Simulation summary

We ran r2SCAN on Sn3CSi2 (#44) and found that its ΔE_f is 0.48 eV atom⁻¹. When Ba2SrNa (#99) (on the lattice of Ba2SrCa) is calculated with r2SCAN, the nearest-neighbor distance averaged over all atoms is 4.154 Å and the mean bond length between the Na site and its 14 nearest neighbours is 4.443 Å. When SnSi3 (#115) (at 1 GPa) is calculated with r2SCAN, the volume change is -1.239 %. When Sr2AuN (R-3m) is calculated with r2SCAN, the ΔE_f is -0.75 eV atom⁻¹. We ran HSE06 on Hf4ZnN2S (#187) and found that its average DOS within approximately ±0.2 eV of the Fermi level is 0.259 states/eV per atom. We ran r2SCAN+SOC on Ni2Ga2Sn (#164) (-4.5% biaxial strain in the (0001) plane) and found that its average DOS within approximately ±0.2 eV of the Fermi level is 0.272 states/eV per atom, its elastic strain energy is 42.96 meV/atom and its ⟨σ_∥⟩ (tension positive) is -10.15 GPa. We ran PET-OMAD-S (machine-learned potential) on Cu3Al3SiSe8 (#81) and found that its ΔE_f is -0.56 eV atom⁻¹. We ran PET-OMat-S (machine-learned potential) on Y5Te (P4/mmm) and found that its volume per atom is 30.9 Å³/atom. We ran r2SCAN on CrFe2I6 (#12) (remark: doubtful: it includes the strain energy of another functional's geometry) and found that its ΔE_f is -0.54 eV atom⁻¹. We ran PBEsol on CdMg2O3 (#156) and found that its volume per atom is 13.2 Å³/atom. We ran PBEsol on CaAl2Si2O8 (#147) and found that its bulk modulus B_0 is 101 GPa. When CaAl2Si2O8 (anorthite, P-1) is measured, the bulk modulus is 84.2 GPa (single crystal, 298 K, adiabatic). We ran LDA on AlP (#136) (+1.5% biaxial strain in the (100) plane) and found that its lowest ω_opt(Γ) (< 0 if imaginary) is 47.66 cm⁻¹, its average electronic part of the relative permittivity is 8.207 and its zero-frequency electronic refractive index (directional average) is 2.865. When unstrained AlP (F-43m) is measured, the electronic permittivity is 7.56. When unstrained AlP (zinc-blende, F-43m) is measured, the refractive index is 2.99 (at 500 nm). We ran PBEsol on TiMo2NbC2 (Pm) and found that its longitudinal acoustic velocity (polycrystalline average) is 7.232 km s⁻¹, its transverse sound velocity v_t of the polycrystalline aggregate is 4.011 km s⁻¹ and its θ_D from the mean sound velocity is 570.4 K. When tausonite (SrTiO3) is calculated with RS-DDH, the theoretical direct band gap is 3.854 eV. When it is measured, the smallest direct gap is 3.75 eV (cubic perovskite). When NiAs-type AuSn (-0.5% uniaxial strain along [11-20]) is calculated with r2SCAN (remark: doubtful: the k-mesh, or the interpolation on it, may be too coarse), the volume per atom is 23.0 Å³/atom. Experiment gives unstrained AuSn (P63/mmc) a volume of 22.35 Å³/atom (diffraction). When Cd2PdPtH8 (C2/m) is calculated with r2SCAN, the ΔE_f is 0.05 eV atom⁻¹. We ran SCAN on SrPd2As2 (#139) (on the lattice of SrCo2As2) and found that its average DOS within approximately ±0.2 eV of the Fermi level is 0.739 states/eV per atom. We ran SevenNet-l3i5 (machine-learned potential) on SnGe4Se4Te (#160) and found that its volume per atom is 25.8 Å³/atom. When Li2CdSiS2Te2 (#42) is calculated with LDA, the hole effective mass (harmonic mean over directions) is 0.632 m₀. We ran r2SCAN on Zn2Ga2Sn (P-3m1) (on the lattice of Au2Ga2Sn) and found that its nearest-neighbor distance averaged over all atoms is 2.687 Å and its mean bond length between the Zn site and its 7 nearest neighbours is 2.751 Å. When SnSi5C6 (#157) is calculated with PET-MAD-S 1.6 (machine-learned potential), the bulk modulus B_0 is 198 GPa. When Mg2OS (#59) is calculated with HSE06, the theoretical direct band gap is 4.375 eV. We ran PET-MAD-S 1.6 (machine-learned potential) on Al3NPSb (#156) and found that its ΔE_f is -0.37 eV atom⁻¹. We ran HSE06 on ScAsS3Se (#1) and found that its theoretical band-gap energy is 1.87 eV.